Calculations on ordered RuNiSi$_{0.5}$Ge$_{0.5}$ (P3m1) (at the lattice parameters of Co$_2$Ni$_2$SiGe) with GGA-PBE yield a computed band gap of 0.0 eV.
Calculations on a sheet of NbMoS4 (+1% uniaxial strain in its plane, at right angles to a shortest lattice vector) with LDA yield a computed band gap of 0.0 eV.
With WC, we obtain for MnHgSSe (P3m1) (remark: not the ground state) a computed band gap of 0.0 eV.
Calculations on HgAu$_3$MnBe$_3$ (R3) ((0001) biaxial strain, ε = +1.5%) with GGA-PBEsol yield a computed band gap of 0.0 eV.
With LDA, we obtain for Al$_2$EuSi$_2$ (P-3m1) a computed band gap of 0.0 eV.
Calculations on cubic perovskite lead metastannate with HSEsol yield a computed band gap of 2.5 eV. When PbSnO3 (Fd-3m) is measured, the band gap is 2.8 eV (powder, UV-vis diffuse reflectance).
With r²SCAN, we obtain for CsCd4As3 (R-3m) a computed band gap of 0.0 eV.
Calculations on ordered Co$_2$Si$_{0.75}$Ge$_{0.25}$ (Pm) ((001) biaxial strain, ε = +1.5%) with RPBE yield a computed band gap of 0.0 eV.
Calculations on ferroelectric sodium nitrite (strained +3% in shear between [001] and [100]) with GGA-PBEsol yield a computed band gap of 2.4 eV. Experimentally, unstrained NaNO2 (Imm2) has an optical gap of 3.14 eV (single crystal, 298 K, approximate, optical absorption edge).
Calculations on Sn3Si2 (R3m) with GGA-PBE yield a computed band gap of 0.0 eV.
Calculations on ordered Ge$_{0.75}$Si$_{0.25}$ (P-3m1) ((11-20) biaxial strain, ε = -1%) with GFN1-xTB (tight binding) yield a computed band gap of 0.0 eV.
With GGA-PBEsol, we obtain for SrGeCO (P3m1) a computed band gap of 0.0 eV.
Calculations on boron phosphide (R-3m) with HSE06@PBE yield a computed band gap of 1.4 eV. When BP (F-43m) is measured, the band gap is 2.1 eV.
With GGA-PBE, we obtain for Sc4InN5 (C2/m) (+2% uniaxial strain along [100], other dimensions held) a computed band gap of 0.7 eV.
Calculations on InCuF$_4$ (R-3m) with GGA-PBEsol yield a computed band gap of 0.0 eV.
With HSE06@PBE, we obtain for wurtzite lithium iodide a computed band gap of 5.4 eV. Experiment gives LiI (P63mc) an optical gap of 6.12 eV (film, exciton spectrum).
With HSE06@PBE, we obtain for HfGeO4 (I41/a) a computed band gap of 6.0 eV.
Calculations on wurtzite indium phosphide (P6$_3$mc) with HSE06@PBE yield a computed band gap of 1.1 eV. In the lab, InP (P63mc) shows a band gap of 1.42 eV (nanostructure, 300 K, photoluminescence).
Calculations on YLaB$_4$C$_4$ (P4/m) with GGA-PBEsol yield a computed band gap of 0.0 eV.
With GGA-PBEsol, we obtain for ScCsCl$_4$ (P4$_2$/nmc) ((001) biaxial strain, ε = -2%) a computed band gap of 4.5 eV.
Calculations on Sn$_5$Ge$_7$ (P3) (strained +2.4% in shear between [0001] and [11-20]) with GGA-PBE yield a computed band gap of 0.0 eV.
Calculations on Ga$_2$InN$_3$ (P3m1) with HSE06@PBE yield a computed band gap of 1.5 eV.
Calculations on Te2As2S (C2/m) (+2.4% biaxial strain in the (100) plane) with PBE+D3(BJ) (remark: doubtful: the gap is so narrow that the bands may be crossed or inverted) yield a computed band gap of 0.1 eV.
With HSE06@PBE, we obtain for HfSiC$_2$ (P6$_3$mc) a computed band gap of 1.8 eV.
Calculations on Mg$_7$Li (P-6m2) ((0001) biaxial strain, ε = +0.5%) with AM05 yield a computed band gap of 0.0 eV.
Calculations on 2H-CuGaO2 (P63/mmc) with GGA-PBE yield a computed band gap of 1.0 eV. Experiment gives CuGaO2 (delafossite) an optical gap of 3.6 eV (direct absorption edge).
Calculations on thortveitite-type cadmium pyroarsenate (C2/m) with HSE06@PBE yield a computed band gap of 3.5 eV.
Calculations on LiC (Immm) ((001) in-plane biaxial strain of +2%, no out-of-plane cell relaxation) with PBEsol+D3 yield a computed band gap of 3.4 eV.
With HSE, we obtain for TiSi$_3$O$_8$ (P3m1) ((10-10) biaxial strain, ε = +4.5%) a computed band gap of 5.4 eV.
With HSE06@PBE, we obtain for zinc rhodium oxide spinel a computed band gap of 2.7 eV. When ZnRh2O4 (Fd-3m) is measured, the band gap is 2.1 eV (normal spinel, approximate; ligand-field gap).
Calculations on In$_3$Cd$_2$RhCe (P-4m2) with GGA-PBE yield a computed band gap of 0.0 eV.
Calculations on ordered In$_{0.5}$Ga$_{0.5}$P$_{0.5}$As$_{0.5}$ (R3m) (+1.5% strain applied along the [0001] axis) with HSEsol yield a computed band gap of 0.5 eV.